DFT results

At the SevenNet-l3i5 (machine-learned potential) level, Ru$_3$Co$_3$Al$_2$ in P$\bar{6}$m2 shows a wavenumber of the lowest-lying optical phonon at the Brillouin zone centre (negative if imaginary) of 41.80 cm-1.

At the SevenNet-l3i5 (machine-learned potential) level, Ag$_2$ClBr in P3m1 shows a volume per atom of 30 Å³ per atom.

At the PBE level, ZrTaNbN$_3$ in Imm2 (+1% strain along [100], no Poisson relaxation) shows a N(E) within ~0.2 eV of E$_F$ of 0.386 states/eV per atom, a strain energy E$_s$ of 1.538 meV/atom and a uniaxial normal stress (compression negative) of 4.693 GPa.

According to r2SCAN, TaNbC$_2$ in P$\bar{6}$m2 (under biaxial strain of +1.6% in the (0001) plane) (remark: without LO-TO splitting) has a maximum zone-center phonon frequency (no LO-TO splitting) of 689 cm-1.

At the AM05 level, Ti6AlSiC4 in P-6m2 shows a calculated energy band gap of 0.0 eV.

At the PBE level, alpha-gallium mononitride shows a second-order elastic constant C$_{33}$ of 354.4 GPa, a second-order elastic constant C$_{44}$ of 89.07 GPa, a polycrystalline Poisson's ratio ν (Hill average) of 0.251, a Vickers hardness (empirical model) of 15.70 GPa, a polycrystalline longitudinal elastic wave velocity v$_l$ of 7.278 km/s and a transverse acoustic velocity v$_T$ in polycrystalline form of 4.195 km/s. When GaN (P63mc) is measured, the C33 is 389.9 GPa (wurtzite, single crystal, 303 K, resonant ultrasound spectroscopy with laser-Doppler interferometry), the C44 is 105 GPa (wurtzite, single crystal, bulk), the Poisson's ratio is 0.18 (single crystal, 298 K), the Vickers hardness is 12 GPa, the longitudinal speed of sound is 8 km/s (wurtzite) and the transverse speed of sound is 4.444 km/s (single crystal, average of measured single-crystal elastic constants).

According to HSE06@PBE, Mo4S7Se in Pm has a calculated energy band gap of 1.2 eV.

According to PBEsol, NaAgGeS3 in P21 (remark: doubtful: it includes the strain energy of another functional's geometry) has a formation energy of -0.5 eV/atom.

At the MACE-MPA-0 (machine-learned potential) level, TiTaWCo9 in P4mm shows a bulk modulus K of 224 GPa.

According to PBE, B2 MgLa in Pm-3m (-3% biaxial strain in the (001) plane, other dimensions held) has a wavenumber of the lowest-lying optical phonon at the Brillouin zone centre (negative if imaginary) of 209.7 cm-1.

At the LDA level, sodium lanthanum titanate (NaLaTi$_2$O$_6$) in I$\bar{4}$2m (remark: doubtful) shows a reciprocal of the direction-averaged inverse hole effective mass of 1.994 m₀.

According to r2SCAN, zirconium disulphide (ZrS$_2$) in Fm$\bar{3}$m (remark: doubtful: it includes the strain energy of another functional's geometry) has a formation energy of -1.5 eV/atom. As measured, ZrS2 (hexagonal, P-3m1) has a formation enthalpy of -577.4 kJ/mol, or -1.995 eV/atom (298 K).

At the PET-OMat-S (machine-learned potential) level, argentic oxide (AgO) in P4$_2$/mmc (under biaxial strain of -0.75% in the (001) plane) shows a volume per atom of 15 Å³ per atom. When unstrained AgO (C2/c) is measured, the volume is 13.33 Å³/atom (diffraction).

At the MACE-MPA-0 (machine-learned potential) level, TiHf$_2$NbO$_8$ in Cmmm (remark: without LO-TO splitting) shows a maximum zone-center phonon frequency (no LO-TO splitting) of 683 cm-1.

At the PET-OMAD-S (machine-learned potential) level, TaSbO$_5$ in Amm2 shows a volume per atom of 14 Å³ per atom.

According to LDA, In2PBr in P-6m2 has a reciprocal of the direction-averaged inverse hole effective mass of 3.132 m₀.

At the LDA level, HfWS3Se in P3m1 shows a N(E) within ~0.2 eV of E$_F$ of 0.328 states/eV per atom.

According to mBJ, ScCu$_2$InO$_4$ in P2/m (under biaxial strain of -1% in the (001) plane) has a m$_e$* of 0.69 m₀.

According to PBEsol, manganic oxide (Mn$_2$O$_3$) in Ia$\bar{3}$ has a formation energy of -1.7 eV/atom. As measured, it has a formation enthalpy of -958 kJ/mol (cubic, 298 K).

According to PET-OMAD-S (machine-learned potential), C3Si in P-4m2 (-2% biaxial strain in the (001) plane) has a volume per atom of 8 Å³ per atom.

According to HSE06, Ga3PO7 in R3m has a calculated smallest valence-to-conduction band gap at the same k-point of 5.395 eV.

According to PBEsol, hexagonal lanthanum sesquioxide (under biaxial strain of -1.5% in the (11$\bar{2}$0) plane) has a (11$\bar{2}$0) out-of-plane strain of 1.546 %.

According to HSE06, CdZn$_3$Te$_4$ in Pm has a calculated smallest valence-to-conduction band gap at the same k-point of 2.002 eV.

According to r2SCAN, KFe$_2$BiAs in I4mm (under biaxial strain of +1.5% in the (100) plane) has a net spin moment of 0.9 Bohr magnetons per atom.

According to rev-vdW-DF2, LaScAl2O6 in P4/mmm (at 10 GPa) has a calculated energy band gap of 2.0 eV.

At the r2SCAN level, WRuO$_4$ in Cmmm shows a volume per atom of 11 Å³ per atom.

At the MACE-MPA-0 (machine-learned potential) level, PbSi3C2Ge2 in P3m1 shows a formation energy of 0.2 eV/atom.

At the PBE+U level, Sr$_2$CoSn$_2$O$_7$ in P$\bar{4}$2$_1$m shows a largest single-site spin moment (m$_{max}$) of 2.670 μ_B.

At the r2SCAN+rVV10 level, divanadium nitride (V$_2$N) in P$\bar{3}$1m (same cell size and shape as Nb$_2$N) shows a calculated energy band gap of 0.0 eV.

According to HSEsol, magnesium diiodide (MgI$_2$) in R$\bar{3}$m has a calculated energy band gap of 4.1 eV.

At the WC level, baddeleyite-type titanium(IV) oxide (biaxially strained by +3% in the (100) plane, cell otherwise fixed) shows a calculated energy band gap of 2.3 eV. Experimentally, unstrained TiO2 (phase not stated) has a band gap of 3.05 eV (at T above 800 K).

At the optB88-vdW level, hexagonal tungsten silicide (under biaxial strain of -3.6% in the (0001) plane) shows a wavenumber of the lowest-lying optical phonon at the Brillouin zone centre (negative if imaginary) of 149.5 cm-1.